{"formula": "InGe2Te", "sg": "No. 164", "xc": "r²SCAN+rVV10", "volume per atom [A^3/atom]": 28.8}
{"formula": "Be19CrO20", "sg": "No. 164", "xc": "r²SCAN+U", "volume per atom [A^3/atom]": 7.0}
{"formula": "K2Te2", "sg": "No. 55", "xc": "r²SCAN+rVV10", "volume per atom [A^3/atom]": 34.9, "experiment": "K2Te2 (P63/mmc): volume 42.70 Å³/atom (diffraction)"}
{"formula": "Na3AlF6", "sg": "No. 146", "xc": "r²SCAN", "volume per atom [A^3/atom]": 11.9, "experiment": "Na3AlF6 (P21/c): volume 11.72 Å³/atom (diffraction)"}